| crystal | symmetry | system | method | remark | result | experimental value |
|---|---|---|---|---|---|---|
| cubic nickel silicide (Ni3Si) | Pm-3m, no. 221 | rhodium on the silicon site (RhSi), substituted fraction x = 1/8 | r²SCAN | - | mean density of states in a window of roughly ±0.4 eV centred on EF 0.895 states/eV per atom | - |
| NpAl2 | Fd-3m | - | r²SCAN | doubtful: the cell isn't fully relaxed | mean density of states in a window of roughly ±0.4 eV centred on EF 1.990 states/eV per atom; degree of spin polarisation around EF 79.31 %; highest spin magnetic moment among all atomic sites 4.113 Bohr magnetons | ordered moment 1.5 μB (cubic Laves phase (MgCu2 type), for Np, neutron diffraction or Mössbauer) |
| Ni2InSn | Pmm2 | neutral In vacancy (next to 2 In, 6 Ni and 1 Sn), 24-atom cell | r2SCAN+SOC | - | mean density of states in a window of roughly ±0.4 eV centred on EF 0.527 states/eV per atom | - |
| HfGe2 | Cmcm | neutral Hf vacancy, 30-atom cell | PBEsol | - | mean density of states in a window of roughly ±0.4 eV centred on EF 0.271 states/eV per atom | - |
| orthorhombic Ta2NbW6Al3 intermetallic | Immm, no. 71 | - | OFR2 | - | mean density of states in a window of roughly ±0.4 eV centred on EF 0.907 states/eV per atom | - |
| monoclinic Ag3SF2 | C2/m, no. 12 | selenium on the sulfur site (SeS), substituted fraction x = 1/5 | vdW-DF-C09 | - | mean density of states in a window of roughly ±0.4 eV centred on EF 0.256 states/eV per atom | - |
| tetragonal NbPd8 intermetallic | I4/mmm, no. 139 | - | MS1 | - | mean density of states in a window of roughly ±0.4 eV centred on EF 0.820 states/eV per atom | - |
| tetragonal lanthanum ruthenium nickel silicide (La2RuNi3Si4) | P-4m2, no. 115 | - | PBEsol | - | mean density of states in a window of roughly ±0.4 eV centred on EF 0.505 states/eV per atom | - |
| cubic FeIr3 intermetallic | Pm-3m, no. 221 | molybdenum on the iron site (MoFe), doped with 25% molybdenum | HISS | - | mean density of states in a window of roughly ±0.4 eV centred on EF 0.452 states/eV per atom; degree of spin polarisation around EF 10.35 %; total spin moment ms of the cell 13.07 Bohr magnetons; highest spin magnetic moment among all atomic sites 3.771 Bohr magnetons | - |
| Co2AuSn4 | R-3m | Ni substituting for Co, 1 in 8 | HSE06 | - | mean density of states in a window of roughly ±0.4 eV centred on EF 0.361 states/eV per atom | - |
| tetragonal TiTaNiAu intermetallic | P4mm, no. 99 | cobalt on the nickel site (CoNi), substituted fraction x = 1/8 | r²SCAN | - | mean density of states in a window of roughly ±0.4 eV centred on EF 0.514 states/eV per atom | - |
| cubic Nb3Cr intermetallic | Fm-3m, no. 225 | neutral niobium vacancy (VNb) (next to 4 Cr and 4 Nb), 32 atoms per supercell | r²SCAN | - | mean density of states in a window of roughly ±0.4 eV centred on EF 1.125 states/eV per atom | - |
| tetragonal Ta3Nb2Au intermetallic | P4/mmm, no. 123 | neutral gold vacancy (VAu), 24 atoms per supercell | r²SCAN | - | mean density of states in a window of roughly ±0.4 eV centred on EF 0.949 states/eV per atom | - |
| fluorite-type PtAl2 | Fm-3m, no. 225 | - | vdW-DF3-opt1 | - | mean density of states in a window of roughly ±0.4 eV centred on EF 0.393 states/eV per atom | - |
| cubic Zn7Al intermetallic | Fm-3m, no. 225 | neutral zinc vacancy (VZn) (next to 12 Zn), 32 atoms per supercell | LDA | - | mean density of states in a window of roughly ±0.4 eV centred on EF 0.305 states/eV per atom | - |
| tetragonal Zr5Ru intermetallic | P4/mmm, no. 123 | - | r²SCAN | - | mean density of states in a window of roughly ±0.4 eV centred on EF 1.060 states/eV per atom | - |
| MnFeAs | F-43m | - | PBEsol | - | mean density of states in a window of roughly ±0.4 eV centred on EF 0.714 states/eV per atom; degree of spin polarisation around EF 94.64 %; highest spin magnetic moment among all atomic sites 2.377 Bohr magnetons | MnFeAs (P4/nmm): ordered moment 3.6 μB (for Mn, neutron diffraction) |
| Hf2ZrIr9 | P4/mmm | Pd substituting for Ir (site 3 of 4), 5.56% Pd | r²SCAN | - | mean density of states in a window of roughly ±0.4 eV centred on EF 0.680 states/eV per atom | - |
| cubic WAl12 intermetallic | Im-3, no. 204 | cadmium on the aluminum site (CdAl), substituted fraction x = 1/24 | AM05 | - | mean density of states in a window of roughly ±0.4 eV centred on EF 0.382 states/eV per atom | - |
| HfTi3Al2C2 | P3m1 | neutral Ti vacancy (site 1 of 3), 32-atom cell | r2SCAN-L | - | mean density of states in a window of roughly ±0.4 eV centred on EF 0.542 states/eV per atom | - |
| tetragonal yttrium manganese germanide (YMn2Ge2) | I4/mmm, no. 139 | - | LDA | - | mean density of states in a window of roughly ±0.4 eV centred on EF 0.881 states/eV per atom; degree of spin polarisation around EF -18.05 %; highest spin magnetic moment among all atomic sites 3.367 Bohr magnetons | ordered moment 2.23 μB (for Mn, 2 K, neutron powder diffraction) |
| rhombohedral Mg2Sc2Ag3 intermetallic | R-3m, no. 166 | - | r²SCAN | - | mean density of states in a window of roughly ±0.4 eV centred on EF 0.554 states/eV per atom | - |
| Ti6AlAs2 | P31m | neutral Al-on-As antisite, 27-atom cell | LAK | - | mean density of states in a window of roughly ±0.4 eV centred on EF 0.654 states/eV per atom | - |
| tetragonal WPt9In2 intermetallic | P4/mmm, no. 123 | cobalt on the platinum site (CoPt) (site 3 of 4), substituted fraction x = 1/18 | r²SCAN | - | mean density of states in a window of roughly ±0.4 eV centred on EF 0.487 states/eV per atom; degree of spin polarisation around EF -14.28 %; highest spin magnetic moment among all atomic sites 1.999 Bohr magnetons | - |